Simulation summary

According to MACE-MPA-0 (machine-learned potential), CoAg (P21/m) (remark: doubtful) has a bulk modulus of 117 GPa.
According to SG4, Pb4SSe2Te (P4/mmm) has a bulk modulus of 52 GPa.
According to DFT-r2SCAN, Au3Ge (Imm2) has a bulk modulus of 94 GPa.
Experiment gives NpTe (Fm-3m) a bulk modulus of 62 GPa. At the MACE-MPA-0 (machine-learned potential) level, neptunium monotelluride (Pm-3m) shows a bulk modulus of 67 GPa.
At the EAM (force field) level, CoNi3Ag4 (R3m) shows a bulk modulus of 128 GPa.
According to PET-OMat-S (machine-learned potential), YFe2C2 (I4/mmm) has a bulk modulus of 157 GPa.
According to PET-MAD-S 1.6 (machine-learned potential), Rb2K2AgAuSb2 (Pm) has a bulk modulus of 18 GPa.
At the DFT-r2SCAN level, Mn5Pb2Al (I4/mmm) (remark: doubtful) shows a bulk modulus of 62 GPa.
According to DFT-r2SCAN, AuAlGeSe4 (I-4) (lattice parameters set to AuAlSiSe4 values) has a bulk modulus of 47 GPa.
At the PET-OMat-S (machine-learned potential) level, Cu2Ge2SSe3 (Cmmm) shows a bulk modulus of 74 GPa.
At the LDA+U level, RbNiO6I (P312) (on the lattice of KNiO6I) shows a bulk modulus of 93 GPa.
At the PET-OMat-S (machine-learned potential) level, InSnBi (I4mm) shows a bulk modulus of 43 GPa.
At the DFT-HSE06 level, ZnIn2 (Fm-3m) shows a bulk modulus of 44 GPa.
At the rigid-ion Morse (force field) level, Ba4Zr3O10 (I4/mmm) shows a bulk modulus of 142 GPa.
At the SevenNet-l3i5 (machine-learned potential) level, Ti8Co6PdPt (P2/m) shows a bulk modulus of 151 GPa.
At the SevenNet-l3i5 (machine-learned potential) level, HfFeCd4 (F-43m) (remark: not the ground state) shows a bulk modulus of 60 GPa.
According to MACE-MPA-0 (machine-learned potential), In4BNP4 (R3m) has a bulk modulus of 77 GPa.
At the DFT-r2SCAN level, RbBe4As3 (P4/mmm) shows a bulk modulus of 50 GPa.
At the PET-OMat-S (machine-learned potential) level, Rb2Na2AuBr2Cl (P2/m) shows a bulk modulus of 13 GPa.
At the DFT-r2SCAN level, BePbN2 (I-42d) shows a bulk modulus of 145 GPa.
At the vdW-DF2 level, Sr2InBi5 (I4/mmm) shows a bulk modulus of 31 GPa.
According to MACE-MPA-0 (machine-learned potential), Pd2AgCu3 (Fddd) has a bulk modulus of 131 GPa.
At the DFT-r2SCAN level, Zr3Au2 (I4/mmm) shows a bulk modulus of 118 GPa.
According to MACE-MPA-0 (machine-learned potential), In5Ga3Bi8 (C2/m) has a bulk modulus of 45 GPa.